Calculated properties

Compound	Space group	Method	Remark	Result	observed
Hf5Al2C3	R-3m	PET-MAD-S 1.6 (machine-learned potential)	-	Voigt–Reuss–Hill shear modulus 114.8 GPa; Young's modulus (Voigt–Reuss–Hill average) 271.3 GPa; elastic stiffness c11 308.3 GPa; elastic stiffness c12 58.25 GPa; elastic stiffness c13 79.06 GPa; elastic stiffness c33 234.7 GPa	-
fergusonite NbO4Y	C2/c	GGA-PBEsol	-	Voigt–Reuss–Hill shear modulus 67.55 GPa; Young's modulus (Voigt–Reuss–Hill average) 176.8 GPa; Voigt-Reuss-Hill Poisson ratio ν_VRH 0.309; longitudinal sound velocity v_l (polycrystalline) 6.586 km s⁻¹; polycrystalline transverse sound velocity 3.463 km s⁻¹; Θ_D (elastic) 502.5 K	-
tetragonal AsLi2PZn2	P-4m2	r²SCAN	-	Voigt–Reuss–Hill shear modulus 51.76 GPa; Young's modulus (Voigt–Reuss–Hill average) 122.8 GPa; E_mix (ref. LiZnAs and LiZnP, both F-43m) 4.572 meV/atom; Voigt-Reuss-Hill Poisson ratio ν_VRH 0.186; longitudinal sound velocity v_l (polycrystalline) 5.620 km s⁻¹; polycrystalline transverse sound velocity 3.489 km s⁻¹	-
hexagonal HfMn4Zr	P6_3mc	SevenNet-0 (machine-learned potential)	-	Voigt–Reuss–Hill shear modulus 22.29 GPa; Young's modulus (Voigt–Reuss–Hill average) 64.05 GPa; Γ-point frequency of the computational cell's topmost phonon branch 222.3 1/cm; E_mix (ref. ZrMn2 and HfMn2, both P63/mmc) -1.409 meV/atom; Voigt-Reuss-Hill Poisson ratio ν_VRH 0.437; longitudinal sound velocity v_l (polycrystalline) 4.586 km s⁻¹	-
MgO	F-43m	PET-OMat-S (machine-learned potential)	-	Voigt–Reuss–Hill shear modulus 52.72 GPa; Young's modulus (Voigt–Reuss–Hill average) 136.9 GPa; elastic stiffness c11 150.5 GPa; elastic stiffness c12 94.85 GPa; elastic stiffness c44 80.76 GPa	MgO (Fm-3m): shear modulus = 131 GPa, Young's modulus = 310 GPa (ceramic, typical value)
NaBa2O6Cl	Fm-3m	GGA-PBEsol	-	Voigt–Reuss–Hill shear modulus 54.29 GPa; Young's modulus (Voigt–Reuss–Hill average) 136.6 GPa; elastic stiffness c11 158.4 GPa; elastic stiffness c12 62.15 GPa; elastic stiffness c44 58.84 GPa; Γ-point frequency of the computational cell's topmost phonon branch 628.5 1/cm	-
trigonal AlBi2Ga	P3m1	SevenNet-l3i5 (machine-learned potential)	-	Voigt–Reuss–Hill shear modulus 11.23 GPa; Young's modulus (Voigt–Reuss–Hill average) 30.72 GPa; elastic stiffness c11 56.04 GPa; elastic stiffness c12 33.69 GPa; elastic stiffness c13 28.04 GPa; elastic stiffness c33 56.19 GPa	-
triclinic B4Li3NaO8	P1	SevenNet-l3i5 (machine-learned potential)	-	Voigt–Reuss–Hill shear modulus 23.84 GPa; Young's modulus (Voigt–Reuss–Hill average) 61.91 GPa; Γ-point frequency of the computational cell's topmost phonon branch 1437 1/cm; Voigt-Reuss-Hill Poisson ratio ν_VRH 0.298; longitudinal sound velocity v_l (polycrystalline) 6.370 km s⁻¹; polycrystalline transverse sound velocity 3.415 km s⁻¹	-
tetragonal Al4CuRu	I422	PET-OMAD-S (machine-learned potential)	-	Voigt–Reuss–Hill shear modulus 29.71 GPa; Young's modulus (Voigt–Reuss–Hill average) 80.96 GPa; elastic stiffness c11 134.2 GPa; elastic stiffness c12 125.2 GPa; elastic stiffness c13 49.98 GPa; elastic stiffness c33 169.2 GPa	-
trigonal Fe2Mn	P-3m1	MEAM (force field)	-	Voigt–Reuss–Hill shear modulus 77.25 GPa; Young's modulus (Voigt–Reuss–Hill average) 197.2 GPa; elastic stiffness c11 259.5 GPa; elastic stiffness c12 79.30 GPa; elastic stiffness c13 83.78 GPa; elastic stiffness c33 318.8 GPa	-
trigonal AsGaIn2Sb2	P3m1	GGA-PBEsol	doubtful	Voigt–Reuss–Hill shear modulus 20.56 GPa; Young's modulus (Voigt–Reuss–Hill average) 54.10 GPa; elastic stiffness c11 75.53 GPa; elastic stiffness c12 40.21 GPa; elastic stiffness c13 28.77 GPa; elastic stiffness c33 93.43 GPa	-
triclinic O8ScTa2Y	P1	MACE-MPA-0 (machine-learned potential)	-	Voigt–Reuss–Hill shear modulus 76.30 GPa; Young's modulus (Voigt–Reuss–Hill average) 199.7 GPa; Γ-point frequency of the computational cell's topmost phonon branch 778.6 1/cm; E_mix (ref. YTaO4 and ScTaO4, both P21) 7.038 meV/atom	-
rhombohedral Cd4SSeTe2	R3m	PET-OMat-S (machine-learned potential)	-	Voigt–Reuss–Hill shear modulus 14.47 GPa; Young's modulus (Voigt–Reuss–Hill average) 38.74 GPa; elastic stiffness c11 63.13 GPa; elastic stiffness c12 29.77 GPa; elastic stiffness c13 26.56 GPa; elastic stiffness c33 69.00 GPa	-
trigonal S2SeTe3Zn6	P31m	PET-MAD-S 1.6 (machine-learned potential)	-	Voigt–Reuss–Hill shear modulus 26.82 GPa; Young's modulus (Voigt–Reuss–Hill average) 69.44 GPa; Γ-point frequency of the computational cell's topmost phonon branch 295.6 1/cm; E_mix (ref. Zn2SeTe and Zn2STe, both P3m1) -0.987 meV/atom	-
TaNS	P4/nmm	GGA-PBEsol	-	Voigt–Reuss–Hill shear modulus 76.01 GPa; Young's modulus (Voigt–Reuss–Hill average) 204.8 GPa; elastic stiffness c11 312.3 GPa; elastic stiffness c12 204.1 GPa; elastic stiffness c13 145.0 GPa; elastic stiffness c33 397.6 GPa	-
tetragonal Ge3Si	P-4m2	WC	-	Voigt–Reuss–Hill shear modulus 49.35 GPa; Young's modulus (Voigt–Reuss–Hill average) 120.9 GPa; mixing energy relative to Si and Ge in the Fd-3m structure 12.56 meV/atom; Voigt-Reuss-Hill Poisson ratio ν_VRH 0.225; longitudinal sound velocity v_l (polycrystalline) 5.543 km s⁻¹; polycrystalline transverse sound velocity 3.303 km s⁻¹	-
monoclinic Al2As5GaIn2	Cm	PET-MAD-S 1.6 (machine-learned potential)	-	Voigt–Reuss–Hill shear modulus 33.80 GPa; Young's modulus (Voigt–Reuss–Hill average) 85.73 GPa	-
tetragonal AgBr2Cu	P-4m2	AM05	-	Voigt–Reuss–Hill shear modulus 4.68 GPa; Young's modulus (Voigt–Reuss–Hill average) 13.48 GPa; Voigt-Reuss-Hill Poisson ratio ν_VRH 0.440; longitudinal sound velocity v_l (polycrystalline) 2.888 km s⁻¹; polycrystalline transverse sound velocity 0.943 km s⁻¹; Θ_D (elastic) 107.7 K	-
monoclinic N3Nb2Ta4	C2/m	SevenNet-0 (machine-learned potential)	-	Voigt–Reuss–Hill shear modulus 87.91 GPa; Young's modulus (Voigt–Reuss–Hill average) 240.2 GPa; Voigt-Reuss-Hill Poisson ratio ν_VRH 0.366	-
tetragonal GeHfO8SiTi	I-4m2	SevenNet-l3i5 (machine-learned potential)	-	Voigt–Reuss–Hill shear modulus 88.15 GPa; Young's modulus (Voigt–Reuss–Hill average) 233.3 GPa; elastic stiffness c11 363.9 GPa; elastic stiffness c12 117.5 GPa; elastic stiffness c13 153.3 GPa; elastic stiffness c33 417.2 GPa	-
tetragonal Al4CuPt	P4/mmm	PET-MAD-S 1.6 (machine-learned potential)	-	Voigt–Reuss–Hill shear modulus 47.27 GPa; Young's modulus (Voigt–Reuss–Hill average) 123.6 GPa; elastic stiffness c11 172.3 GPa; elastic stiffness c12 61.56 GPa; elastic stiffness c13 83.66 GPa; elastic stiffness c33 163.3 GPa	-
trigonal SeTeZn2	P3m1	Stillinger-Weber (force field)	-	Voigt–Reuss–Hill shear modulus 32.73 GPa; Young's modulus (Voigt–Reuss–Hill average) 86.16 GPa; elastic stiffness c11 132.4 GPa; elastic stiffness c12 63.28 GPa; elastic stiffness c13 49.13 GPa; elastic stiffness c33 118.7 GPa	-
NaLiVBiO6	R3	PET-MAD-S 1.6 (machine-learned potential)	-	Voigt–Reuss–Hill shear modulus 35.31 GPa; Young's modulus (Voigt–Reuss–Hill average) 86.79 GPa; elastic stiffness c11 190.8 GPa; elastic stiffness c12 84.83 GPa; elastic stiffness c13 6.92 GPa; elastic stiffness c33 46.39 GPa	-
orthorhombic CHf2Si	Imm2	SevenNet-0 (machine-learned potential)	-	Voigt–Reuss–Hill shear modulus 61.77 GPa; Young's modulus (Voigt–Reuss–Hill average) 162.8 GPa; Voigt-Reuss-Hill Poisson ratio ν_VRH 0.318; longitudinal sound velocity v_l (polycrystalline) 4.535 km s⁻¹; polycrystalline transverse sound velocity 2.345 km s⁻¹; Θ_D (elastic) 319.2 K	-